DFT results

| formula | space group | system | method | atomic volume [Å3/atom] | measured |
|---|---|---|---|---|---|
| BaSi0.25Ge0.75O3 | P212121 | random alloy | r2SCAN | 17 | - |
| Hg2(H4TeO6)(H6TeO6)·2H2O | P-1 | - | r²SCAN+rVV10 | 10 | - |
| ScxLa1−xPd3 (x = 0.5) | #221 | random substitutional alloy | r2SCAN | 17 | - |
| LaLuxSc1−xO3 (x = 0.25) | #62 | random substitutional alloy | r2SCAN | 14 | - |
| orthorhombic GeS2 | - | - | r²SCAN+rVV10 | 25 | volume 24.82 Å³/atom (diffraction) |
| Bi6IrO12 | #148 | - | r2SCAN | 15 | - |
| PbZrO3 | #38 | - | r2SCAN | 15 | volume 14.36 Å³/atom (diffraction) |
| GdxCa1−xTiO3 (x = 0.375) | #62 | random substitutional alloy | r²SCAN+U | 11 | - |